Calculated properties

crystal	symmetry	case	functional	remark	top zone-centre optical mode [1/cm]	experiment
ordered Ge<sub>0.875</sub>Sn<sub>0.125</sub>	P3m1	+3% biaxial strain parallel to (0001), zero out-of-plane strain	GFN1-xTB (tight binding)	without LO-TO splitting	236	Ge0.875Sn0.125 (alloy, diamond cubic, biaxially strained, Fd-3m): highest zone-centre phonon = 291.1 cm⁻¹ (film, 300 K, Raman spectroscopy)
HgZn3S2Se2	P3m1	-	Stillinger-Weber (force field)	without LO-TO splitting	432	-
ordered Hf<sub>0.75</sub>Zr<sub>0.25</sub>N	Pm-3m	-	SevenNet-l3i5 (machine-learned potential)	without LO-TO splitting	523	-
ordered Sc<sub>0.5</sub>Al<sub>0.5</sub>N	C2/m	+2% (001) biaxial strain	GGA-PBEsol	without LO-TO splitting	705	-
cubic perovskite CsCdF3	-	+2% strain along the [110] axis, no transverse cell relaxation	PET-MAD-S 1.6+D3(BJ) (machine-learned potential)	without LO-TO splitting	387	-
NaYAsBr	P4/mmm	-3% biaxial strain parallel to (001), zero out-of-plane strain	CHGNet 0.3.0 (machine-learned potential)	without LO-TO splitting	158	-
rhombohedral MoS<sub>2</sub>	-	+1.5% (0001) biaxial strain	MACE-MPA-0+D3(BJ) (machine-learned potential)	without LO-TO splitting	474	unstrained MoS2 (P63/mmc): highest zone-centre phonon = 470 cm⁻¹ (300 K, infrared reflectivity)
Fe2MnPt3Ni2	Cmmm	-	SevenNet-0 (machine-learned potential)	without LO-TO splitting	219	-
PtS2	P-3m1	-	GFN1-xTB (tight binding)	without LO-TO splitting	257	PtS2 (P-3m1): highest zone-centre phonon = 343 cm⁻¹ (film, Raman)
HfTaSe4	P2/m	-2.4% biaxial strain in the (100) plane	PBE+D3(BJ)	without LO-TO splitting	253	-
Au2In	P63/mmc	-	WC	without LO-TO splitting	170	-
BeZnS2	R3m	-	GGA-PBEsol	without LO-TO splitting	574	-
PbSe	-	2D form, in-plane strain: +1.2%, biaxial	PET-OMAD-S (machine-learned potential)	without LO-TO splitting	168	-
wurtzite InAs	P63mc	-	r²SCAN+D3(BJ)	without LO-TO splitting	216	InAs (P63mc): highest zone-centre phonon = 217.2 cm⁻¹ (nanostructure, 78 K, Raman scattering)
TiMoN<sub>2</sub>	P-6m2	keeping the ZrMoN<sub>2</sub> lattice	GGA-PBEsol	without LO-TO splitting	488	-
HgZnSeTe	Pmm2	-	Stillinger-Weber (force field)	without LO-TO splitting	302	-
PbZnSeTe	R3m	-	GGA-PBE	without LO-TO splitting	176	-
SnGe<sub>2</sub>SeTe<sub>2</sub>	P3m1	-	PET-OMAD-S (machine-learned potential)	without LO-TO splitting	176	-
Ru4HgPb	P-6m2	-	MACE-MPA-0 (machine-learned potential)	without LO-TO splitting	207	-
NiFePBr	-	2D form, -1.6% in-plane uniaxial strain perpendicular to the shortest lattice vector	GGA-PBEsol	without LO-TO splitting	443	-
B2 MnNi	Pm-3m	-	r²SCAN	without LO-TO splitting	257	-
gamma-MgH2	Pbcn	-1% biaxial strain in the (001) plane	GGA-PBE	without LO-TO splitting	1478	-
AlBiO<sub>4</sub>	P3<sub>2</sub>21	keeping the AlSbO<sub>4</sub> lattice	GGA-PBEsol	without LO-TO splitting	824	-
WCr<sub>3</sub>O<sub>8</sub>	Cmmm	-	MACE-MPA-0 (machine-learned potential)	without LO-TO splitting	779	-
Y<sub>4</sub>AgHg<sub>2</sub>Cd	R-3m	-	MACE-MPA-0 (machine-learned potential)	without LO-TO splitting	121	-
BaGa2	P4/nmm	-	GGA-PBEsol	without LO-TO splitting	173	-
ZnSnO<sub>3</sub>	C2/m	-	GGA-PBE	without LO-TO splitting	641	-
wurtzite AlSb	-	uniaxial strain ε = -1.5% along [0001]	revPBE+D3(BJ)	without LO-TO splitting	341	unstrained AlSb (F-43m): highest zone-centre phonon = 319 cm⁻¹ (infrared reststrahlen reflectivity)
Z phase (NbCrN)	-	-1.5% (001) biaxial strain	PET-MAD-S 1.6 (machine-learned potential)	without LO-TO splitting	630	-
C11b MoSi<sub>2</sub>	-	-	r²SCAN	without LO-TO splitting	442	highest zone-centre phonon = 440 cm⁻¹ (Raman scattering)
TaSe4	P4/mcc	-	PET-OMAD-S (machine-learned potential)	without LO-TO splitting	222	-
hexagonal InN	-	-1.2% (0001) biaxial strain	GGA-PBE	without LO-TO splitting	551	InN (F-43m): highest zone-centre phonon = 457 cm⁻¹ (film, Raman scattering)